First-principles data

Compound, Space group, Theory, Mean atomic volume [Å³/atom], measured
SnCdLi2, "Fm-3m, No. 225", PBEsol, 18.1, -
MoGe, "P6/mmm, No. 191", PBE, 18.3, -
monoclinic chromium trichloride, -, LDA, 20.5, CrCl3 (P3212): volume = 22.60 Å³/atom (diffraction)
ordered AlAs0.5Sb0.5, "P3m1, No. 156", PBE+D3(BJ), 26.2, -
theta-Al2Cu, I4/mcm, PBEsol, 14.5, volume = 14.96 Å³/atom (diffraction)
Sn3TiS4Te4, "R3m, No. 160", LDA, 26.6, -
CuAu-ordered In0.5Ga0.5Sb, -, LDA, 30.7, -
Ba4ZrPb3O12, Im-3m, LDA, 15.1, -
ZrTiPTe2, "R3m, No. 160", PBE+D3(BJ), 22.1, -
rubidium hexaiodostannate(IV) (Rb2SnI6), "Fm-3m, No. 225", PBEsol+D3(BJ), 37.9, volume = 43.36 Å³/atom (diffraction)
PtCuAl4, Cmme, PBEsol, 15.4, -
LaB2O4Br, "P-1, No. 2", PBEsol, 13.8, -
SnGeSi6O16, "C2/m, No. 12", r2SCAN, 8.5, -
NbVC2, "P-6, No. 174", PBEsol, 11.0, -
ordered CdSe0.6Te0.4, "Imm2, No. 44", bond-order (force field), 30.0, -
Mn2CaGe2, "I4/mmm, No. 139", PBEsol, 16.8, volume = 18.92 Å³/atom (diffraction)